Simulation summary

In₂AlP₃ [Cc] by r²SCAN+rVV10 -> ρ 4.10 g cm⁻³, energy above the convex hull of competing phases 3 meV atom⁻¹, crystal binding energy relative to isolated atoms 3.76 eV atom⁻¹
layered LiRhO2 [R-3m] by HSE -> calculated minimum direct band gap 3.40 eV, bandgap calculated with spin–orbit coupling (SOC) 3.40 eV
UHf₄C₅(101̄7) slab [R3̄m] by r²SCAN -> E_vac − E_F 3.49 eV
Fe₂Co₂Al(105) slab [I4/mmm] by r²SCAN -> E_vac − E_F 4.85 eV
KNa₂BN₂ [I4/mmm] by r²SCAN -> ρ 2.26 g cm⁻³, energy above the convex hull of competing phases -36 meV atom⁻¹, crystal binding energy relative to isolated atoms 3.78 eV atom⁻¹
SnC₆P₂H₁₈Cl₄ [P2₁/c] by r²SCAN+rVV10 -> bulk modulus B 11 GPa
BaGe(AsO₄)₂(101) slab [C2/m] by r²SCAN -> surface energy per unit area 0.68 J m⁻²
Mn₁₇Fe₁₂ [I4̄3m] by r²SCAN -> ρ 6.99 g cm⁻³, energy above the convex hull of competing phases 112 meV atom⁻¹, crystal binding energy relative to isolated atoms 3.71 eV atom⁻¹, density of states at the Fermi energy 0.57 per eV per atom
Ag₂PdF₄ [I4/mmm] by r²SCAN -> ρ 6.30 g cm⁻³, energy above the convex hull of competing phases 39 meV atom⁻¹, crystal binding energy relative to isolated atoms 3.16 eV atom⁻¹
KAg₂SbS₄ [P3₂21] by r²SCAN+rVV10 -> formation energy from the elements -0.48 eV atom⁻¹
Hf₂BBi(0001) slab [P6₃/mmc] by r²SCAN -> surface energy per unit area 1.28 J m⁻²
Mn₃Co₄Si [I4/mmm] by r²SCAN -> mean energy for a set of vacant lattice sites 2.12 eV
CaCrO₄·H₂O [Pbca] by PBE0 -> calculated energy gap 5.28 eV
RuCuGa₂(110) slab [Cmme] by the study of adsorption in HSE06+D4 (starting from r²SCAN's structures) -> adsorption energy ΔE_H calculated with HSE06+D4 -0.64 eV, adsorption energy ΔE_N calculated with HSE06+D4 0.24 eV, HSE06+D4 adsorption energy difference (H minus N) -0.89 eV
NaCl-type tin selenide by r²SCAN+rVV10 -> average volume per atom 26.7 Å³ per atom [observed: volume 27.27 Å³/atom (diffraction)]
Cs₂LiLuCl₆ [Fm3̄m] by r²SCAN -> ρ 3.88 g cm⁻³, energy above the convex hull of competing phases -18 meV atom⁻¹, crystal binding energy relative to isolated atoms 3.95 eV atom⁻¹